Calculated properties

Calculations on MgHgZnCdTe4 (Cm) with evGW0@r2SCAN yield a theoretical band gap of 1.60 eV. Calculations on HfSn2S2Se4 (No. 156) with HSE06+D3(BJ) yield a theoretical smallest direct gap of 1.626 eV and a hole mass (harmonic mean over directions) of 0.602 m_e. With GW (G0W0 from HSE06), we obtain for AuLaOS (No. 129) a theoretical band gap of 1.46 eV. With LDA, we obtain for AlGa3As3Sb (No. 160) (applied [0001]–[1-100] shear of +3.6%) an energy relative to the unstrained cell of 3.399 meV/atom and a shear stress of 1.293 GPa. With PBEsol, we obtain for CdCa2Se2F2 (No. 115) (remark: without LO-TO splitting) a highest zone-center phonon of 327 cm-1. With r2SCAN, we obtain for Mn2InGa2 (Cmmm) (remark: not the ground state; doubtful) a formation energy of -0.04 eV/atom. With PET-OMat-S (machine-learned potential), we obtain for InZrSc (No. 194) a bulk modulus of 74 GPa. With RS-DDH+SOC, we obtain for Cs2PdTe2 (Immm) a theoretical smallest direct gap of 2.250 eV. With r2SCAN, we obtain for RuV5 (No. 65) a density of 7.480 g/cm³, a mean distance to the nearest neighbour of 2.556 Å, a lattice constant a of 4.248 Å, a lattice constant b of 12.54 Å, a lattice constant c of 2.964 Å and a mean distance from the Ru site to its 8 nearest neighbours of 2.579 Å. With LDA, we obtain for Au5Rh3Ta4 (No. 8) a formation energy of -0.23 eV/atom. Calculations on Au2V4CN (No. 164) with r2SCAN yield a formation energy of -0.61 eV/atom. Calculations on Be3Sr3SbAs2H3 (No. 146) with PET-OMAD-S (machine-learned potential) yield a bulk modulus of 56 GPa. With LDA, we obtain for PtSn2Se6 (R-3) a volume of 22.9 Å³/atom. Calculations on Al3P2As (P3m1) (at 1 GPa) with PBEsol yield a volume of 21.0 Å³/atom. Calculations on GaIn4AsP4 (No. 44) with HSE06 yield an electron effective mass of 0.08 m_e. Calculations on AlNaS2 (No. 166) with PBEsol yield an elastic Debye temperature of 499.8 K. Calculations on PtVHf2 (No. 225) with AM05+SOC yield a magnetic moment of 0.25 μB/atom. With rev-vdW-DF2, we obtain for calcium metavanadate (No. 12) (under uniaxial strain of +0.5% in the [001] direction) a volume of 13.9 Å³/atom. With HSE06, we obtain for GaMn3C (No. 221) a magnetic moment of 2.38 μB/atom. Measurements on it find a saturation moment per atom of 0.6622 μB (powder, in a saturating field, 4.2 K, high-field magnetisation). With LAK, we obtain for InNiPdZn (No. 216) a theoretical band gap of 0.00 eV. Calculations on Mn2La2O3S2 (No. 139) with HSE06 (remark: not the ground state) yield a largest spin moment on one atom of 4.266 μB. With AM05, we obtain for Cd2Pb2STe3 (P3m1) (remark: doubtful) a hole mass (harmonic mean over directions) of 0.586 m_e. Calculations on ZrRhPdAu (Pmmm) (+1.6% uniaxial strain along [010], other dimensions held) with PET-MAD-S 1.6 (machine-learned potential) (remark: without LO-TO splitting) yield a highest zone-center phonon of 182 cm-1. Calculations on Ag2B2Te3Se (C2) with PET-OMat-S (machine-learned potential) yield a bulk modulus of 56 GPa.